Calculated properties

Within DFT-r2SCAN, spinel Ti₂MgO₄ is found to have a near-Fermi-level density of states (DOS, window half-width ≈ 0.4 eV) of 0.580 states/eV per atom.
monoclinic Ga₂NSb (Cm, monoclinic) was studied in DFT (LDA), where its near-Fermi-level density of states (DOS, window half-width ≈ 0.4 eV) equals 0.195 states/eV per atom.
Within DFT-PBE, monoclinic NiPt₇Ge₄Si₄ (Pm, monoclinic) (ε_biax = +1.5% in the (001) plane, all other strains zero) is found to have a near-Fermi-level density of states (DOS, window half-width ≈ 0.4 eV) of 0.299 states/eV per atom, an E(ε) − E(0) of 6.899 meV atom⁻¹ and an avg. in-plane stress (+ = tension) of 4.649 GPa.
Within rVV10, Mn3AgN (P-4m2) is found to have a near-Fermi-level density of states (DOS, window half-width ≈ 0.4 eV) of 0.851 states/eV per atom and a highest spin moment of any atom of 2.435 μ_B. Measurements on Mn3AgN (Pm-3m) find an ordered moment of 3.1 μB (powder, for Mn, 4.2 K, neutron diffraction).
orthorhombic SbB₇N₈ (Imm2, orthorhombic) (lattice parameters set to AlB₇N₈ values) was studied in DFT (LDA), where its near-Fermi-level density of states (DOS, window half-width ≈ 0.4 eV) equals 0.161 states/eV per atom.
tetragonal RuCaO₃ (I4/mcm, tetragonal) was studied in LAK, where its near-Fermi-level density of states (DOS, window half-width ≈ 0.4 eV) equals 0.301 states/eV per atom, its spin polarisation near the Fermi level equals -94.74 % and its highest spin moment of any atom equals 1.418 μ_B.
Within DFT-r2SCAN, HfZrTiN3 (C2/m) (+1% biaxial strain in the (001) plane) is found to have a near-Fermi-level density of states (DOS, window half-width ≈ 0.4 eV) of 0.307 states/eV per atom, an E(ε) − E(0) of 3.201 meV atom⁻¹ and an avg. in-plane stress (+ = tension) of 4.716 GPa.
Within rev-vdW-DF2, rhombohedral RbTe₂Se₆ (R3̄m, rhombohedral) (under 2 GPa) is found to have a near-Fermi-level density of states (DOS, window half-width ≈ 0.4 eV) of 0.588 states/eV per atom.
Within DFT-PBE, trigonal Mo₃TiCN₃ (P3m1, trigonal) (ε_biax = -2.25% in the (112̄0) plane, all other strains zero) is found to have a near-Fermi-level density of states (DOS, window half-width ≈ 0.4 eV) of 0.432 states/eV per atom, an E(ε) − E(0) of 27.76 meV atom⁻¹ and an avg. in-plane stress (+ = tension) of -20.23 GPa.
Within rev-vdW-DF2, HfZr2TaSe8 (C2/m) (+1.2% shear strain between [001] and [010]) (remark: doubtful) is found to have a near-Fermi-level density of states (DOS, window half-width ≈ 0.4 eV) of 0.280 states/eV per atom.
SrHfRu2Ge2 (Pmn21) (+1% uniaxial strain along [010]) was studied in DFT-PBE, where its near-Fermi-level density of states (DOS, window half-width ≈ 0.4 eV) equals 0.603 states/eV per atom, its E(ε) − E(0) equals 0.252 meV atom⁻¹ and its σ_uniaxial (tensile > 0) equals 0.601 GPa.
Within DFT-PBE, cubic Al₁₂Mo (Im3̄, cubic) is found to have a near-Fermi-level density of states (DOS, window half-width ≈ 0.4 eV) of 0.317 states/eV per atom.
trigonal NbTaVC₃ (P3̄m1, trigonal) (P3̄m1 atomic arrangement with 33% mixed pairs) was studied in vdW-DF-cx, where its near-Fermi-level density of states (DOS, window half-width ≈ 0.4 eV) equals 0.416 states/eV per atom.
Within DFT-PBE, ZnV2O4 (I41/amd) (+1.2% uniaxial strain along [110]) is found to have a near-Fermi-level density of states (DOS, window half-width ≈ 0.4 eV) of 0.635 states/eV per atom, a highest spin moment of any atom of 1.338 μ_B, an E(ε) − E(0) of 0.614 meV atom⁻¹ and a σ_uniaxial (tensile > 0) of 1.677 GPa. In experiments on unstrained ZnV2O4 (I41/amd), the ordered moment is 0.65 μB (for V, 1.8 K, neutron powder diffraction).
tetragonal ordered Cd₀.₅Zn₀.₅GeSe₂ (P4mm, tetragonal) (under 3 GPa) was studied in TPSS, where its near-Fermi-level density of states (DOS, window half-width ≈ 0.4 eV) equals 0.305 states/eV per atom.
Within MS2, orthorhombic Ti₈CN₃ (C222, orthorhombic) is found to have a near-Fermi-level density of states (DOS, window half-width ≈ 0.4 eV) of 0.492 states/eV per atom.
Within DFT (LDA), orthorhombic MoHf₃N₄ (Pmn2₁, orthorhombic) (uniaxial strain ε = +0.8% along [001]) is found to have a near-Fermi-level density of states (DOS, window half-width ≈ 0.4 eV) of 0.387 states/eV per atom, an E(ε) − E(0) of 1.015 meV atom⁻¹ and a σ_uniaxial (tensile > 0) of 3.677 GPa.
Within DFT (LDA), monoclinic Sn₄Cu₃Ag₇Pd₂ (Pm, monoclinic) (uniaxial strain ε = -3.6% along [001]) is found to have a near-Fermi-level density of states (DOS, window half-width ≈ 0.4 eV) of 0.311 states/eV per atom.
Within WC, hexagonal Ni₂Co₅SiGe₃ (P6̄m2, hexagonal) is found to have a near-Fermi-level density of states (DOS, window half-width ≈ 0.4 eV) of 0.866 states/eV per atom, a spin polarisation near the Fermi level of -26.69 % and a highest spin moment of any atom of 0.930 μ_B.
trigonal GeBiGa₃Te₇ (P3m1, trigonal) (ε_biax = +1.5% in the (0001) plane, all other strains zero) was studied in DFT-PBEsol (remark: doubtful: the average over energy may be far from the value at the Fermi level itself, and can even change the other way), where its near-Fermi-level density of states (DOS, window half-width ≈ 0.4 eV) equals 0.341 states/eV per atom.
Within TPSS, trigonal MoV₂TiN₄ (P3m1, trigonal) (P3m1 atomic arrangement with 9% mixed pairs) is found to have a near-Fermi-level density of states (DOS, window half-width ≈ 0.4 eV) of 0.384 states/eV per atom.
Within DFT (LDA), orthorhombic W₃TaSe₈ (Pmm2, orthorhombic) (+3% isotropic strain within the (010) plane) (remark: doubtful) is found to have a near-Fermi-level density of states (DOS, window half-width ≈ 0.4 eV) of 0.253 states/eV per atom.
Within revPBE, tetragonal MnN (I4/mmm, tetragonal) is found to have a near-Fermi-level density of states (DOS, window half-width ≈ 0.4 eV) of 0.472 states/eV per atom and a highest spin moment of any atom of 2.943 μ_B. Experiment gives MnN (theta-MnN, tetragonally distorted NaCl type, I4/mmm) an ordered moment of 3.3 μB (for Mn, 300 K, neutron powder diffraction).
Within TPSS, orthorhombic Nb₅ZrN₆ (Cmmm, orthorhombic) (under 9 GPa) is found to have a near-Fermi-level density of states (DOS, window half-width ≈ 0.4 eV) of 0.427 states/eV per atom.
trigonal C₅Si₇ (P3m1, trigonal) (shear strain of +1.8% between the [11̄00] and [0001] directions) was studied in DFT-PBE, where its near-Fermi-level density of states (DOS, window half-width ≈ 0.4 eV) equals 0.167 states/eV per atom, its E(ε) − E(0) equals 1.161 meV atom⁻¹ and its stress in shear equals 1.697 GPa.
monoclinic ordered Hf₀.₅Ti₀.₅VSi₄ (Cm, monoclinic) (+0.5% isotropic strain within the (001) plane) was studied in DFT-PBEsol, where its near-Fermi-level density of states (DOS, window half-width ≈ 0.4 eV) equals 0.473 states/eV per atom, its E(ε) − E(0) equals 0.488 meV atom⁻¹ and its avg. in-plane stress (+ = tension) equals 1.152 GPa.
Within optB88-vdW, monoclinic Ti₆ZrN₇ (C2/m, monoclinic) is found to have a near-Fermi-level density of states (DOS, window half-width ≈ 0.4 eV) of 0.421 states/eV per atom.
tetragonal W₅B₂Si (I4/mcm, tetragonal) was studied in DFT-PBEsol, where its near-Fermi-level density of states (DOS, window half-width ≈ 0.4 eV) equals 0.521 states/eV per atom.
orthorhombic Nb₃HfO₈ (Immm, orthorhombic) (under 12 GPa) was studied in PW91, where its near-Fermi-level density of states (DOS, window half-width ≈ 0.4 eV) equals 0.465 states/eV per atom.
Within DFT-PBEsol, hexagonal TlW₃O₉ (P6mm, hexagonal) (-2.4% isotropic strain within the (101̄0) plane) is found to have a near-Fermi-level density of states (DOS, window half-width ≈ 0.4 eV) of 0.140 states/eV per atom.
Within r2SCAN+D3(BJ), orthorhombic Mo₃NbS₈ (Pmm2, orthorhombic) (shear strain of +3% between the [100] and [001] directions) is found to have a near-Fermi-level density of states (DOS, window half-width ≈ 0.4 eV) of 0.223 states/eV per atom, an E(ε) − E(0) of 4.087 meV atom⁻¹ and a stress in shear of 2.413 GPa.
HfMoCo2Si2 (Pmn21) (on the lattice of TiMoCo2Si2) was studied in DFT-PBEsol, where its near-Fermi-level density of states (DOS, window half-width ≈ 0.4 eV) equals 0.577 states/eV per atom.